First-principles data

2H-ScCuO2, -1% uniaxial strain parallel to [0001] by HSE06 => calculated direct gap Eg,dir 3.743 eV [experimental value: unstrained ScCuO2 (3-layer polytype, R-3m): optical gap = 3.88 eV (powder, UV-vis absorption spectra)]
AlB2N3 (space group Cmc21), at 4 GPa by LDA => calculated direct gap Eg,dir 4.581 eV